Computed values

Formula  Symmetry  System  Functional  Remark  Result  measured
WMo2Se9  P-3m1, No. 164  -  PET-MAD-S 1.6 (machine-learned potential)  -  volume 29 Å³/atom  -
Ga4As3Sb  Amm2, No. 38  -  SevenNet-l3i5 (machine-learned potential)  -  volume 25 Å³/atom  -
PtCo3Si8  Pmmm, No. 47  -  PET-OMat-S (machine-learned potential)  without LO-TO splitting  highest zone-center phonon 412 cm-1  -
GeP2Se4  I-4m2, No. 119  -  DFT (PBE)  -  volume 22 Å³/atom  -
Ga5PAsSb3  R3m, No. 160  -  PET-OMat-S (machine-learned potential)  -  volume 27 Å³/atom  -
LaVO2S  P4/mmm  -  DFT (PBE)  -  magnetic moment 0.3 μB/atom  -
NbMoO5  I4mm  -  DFT (PBEsol)  -  density of states within about 0.2 eV of the Fermi level 0.278 states/eV per atom  -
SnK2Te3  Cmce, No. 64  (010) in-plane biaxial strain of -2.25%  r²SCAN0  -  theoretical band gap 2.5 eV  -
cubic VCaO3  -  -  MACE-MPA-0 (machine-learned potential)  -  volume 11 Å³/atom  -
CdI2-type HfSe2  -  -  DFT (LDA)  -  theoretical band gap 0.2 eV  band gap 1.1 eV
GeSb2SeTe3  -  sheet, +1.5% biaxial strain in its plane  DFT (LDA)  doubtful  electron affinity 5.3 eV  -
HfTiC2  R-3m, No. 166  -  DFT (PBEsol)  -  density of states within about 0.2 eV of the Fermi level 0.150 states/eV per atom; mean Fermi velocity 5.716 10⁵ m/s; Drude plasma energy (mean over directions) 3.622 eV; Drude plasma energy (in the basal plane) 3.542 eV; Drude plasma energy (along c) 3.776 eV; resistivity times mean free path, ρλ (mean over directions) 24.34 10⁻¹⁶ Ω m²  -